Relaxed structures from a DFT study of H on Se's site in InSe (R3m)

They can include metastable forms and reference structures, such as a clean host or a free molecule. Learned potentials proposed many of the starting structures, and made any amorphous part.

A periodic cell (HIn24Se23, charge -1), relaxed in r2SCAN+rVV10 with forces of up to 0.40 eV/Å left:
48
Lattice="-8.0384 2.3205 -8.4174 -2.0096 -8.1217 -8.4174 -10.048 1.1602 8.4174" pbc="T T T"
In -10.116 -5.828 -14.04
Se -9.992 -3.481 -12.822
Se -6.056 -5.802 -9.693
Se -10.078 -5.736 -9.679
Se -12.094 -2.301 -9.689
Se -8.046 -2.338 -9.675
In -16.084 -4.637 -8.454
In -8.061 -4.654 -8.363
In -10.073 -1.18 -8.422
In -12.126 -4.616 -8.333
In -16.134 -4.627 -5.67
In -3.928 -4.64 -5.716
In -6.059 -1.178 -5.671
In -7.897 -4.768 -5.57
In -10.077 -1.262 -5.639
In -14.057 -1.128 -5.592
In -12.109 2.289 -5.61
In -11.976 -5.041 -5.523
H -8.98 -5.856 -4.746
Se -14.255 1.307 -4.457
Se -5.812 -5.841 -4.364
Se -12.046 -2.508 -4.417
Se -8.034 -2.396 -4.39
Se -4.082 -2.364 -4.377
Se -16.071 -2.319 -4.368
Se -10.099 1.071 -4.37
Se -6.08 1.137 -4.393
Se -14.23 -5.838 -4.342
Se -12.029 -4.656 -1.308
Se -8.038 -4.629 -1.292
Se -2.043 -1.173 -1.27
Se -14.072 -1.141 -1.322
Se -12.088 2.313 -1.307
Se -16.118 2.359 -1.298
Se -10.039 -1.106 -1.232
Se -6.097 -1.117 -1.206
In -14.063 -3.474 -0.082
In -10.037 -3.451 -0.022
In -6.039 -3.457 0.026
In -16.087 0.016 -0.047
In -12.085 0.018 0.007
In -4.042 0.002 0.019
In -0.045 0.001 0.005
In -8.068 0.107 0.148
In -10.002 -3.433 2.76
In -12.125 -0.023 2.806
In -8.312 0.618 2.945
Se -10.091 -1.145 4.051

A periodic cell (HIn24Se23, charge -1), relaxed in r2SCAN+rVV10 with forces of up to 0.49 eV/Å left:
48
Lattice="-8.0384 2.3205 -8.4174 -2.0096 -8.1217 -8.4174 -10.048 1.1602 8.4174" pbc="T T T"
In -10.048 -5.81 -14.047
Se -9.938 -3.452 -12.821
Se -6.033 -5.82 -9.711
Se -10.057 -5.729 -9.713
Se -12.081 -2.274 -9.734
Se -8.02 -2.335 -9.719
In -12.102 -4.606 -8.482
In -10.034 -1.186 -8.458
In -2.017 -8.115 -8.417
In -16.094 -4.635 -8.42
In -8.019 -4.638 -8.319
In -12.244 -4.744 -5.706
In -3.942 -4.664 -5.687
In -10.006 -1.305 -5.673
In -16.193 -4.643 -5.639
In -6.074 -1.284 -5.645
In -14.03 -1.171 -5.628
In -11.985 2.226 -5.624
In -8.132 -5.127 -5.503
H -11.155 -5.934 -5.04
Se -5.827 -5.899 -4.367
Se -8.058 -2.591 -4.443
Se -12.026 -2.442 -4.397
Se -3.99 -2.354 -4.396
Se -16.058 -2.316 -4.368
Se -9.984 1.025 -4.386
Se -14.034 1.147 -4.376
Se -6.09 1.067 -4.375
Se -14.234 -5.793 -4.34
Se -12 -4.638 -1.28
Se -8.047 -4.636 -1.271
Se -14.053 -1.154 -1.276
Se -2.004 -1.166 -1.281
Se -16.087 2.34 -1.29
Se -12.107 2.318 -1.306
Se -10.009 -1.102 -1.236
Se -6.083 -1.11 -1.228
In -14.064 -3.5 -0.051
In -10.024 -3.425 0.018
In -6.033 -3.447 -0.002
In -16.089 -0.001 -0.025
In -12.054 0.019 0.014
In -4.018 -0.004 0.001
In -8.054 0.126 0.127
In -9.954 -3.33 2.804
In -12.013 0.021 2.808
In -7.795 0.595 2.917
Se -9.87 -0.962 4.003
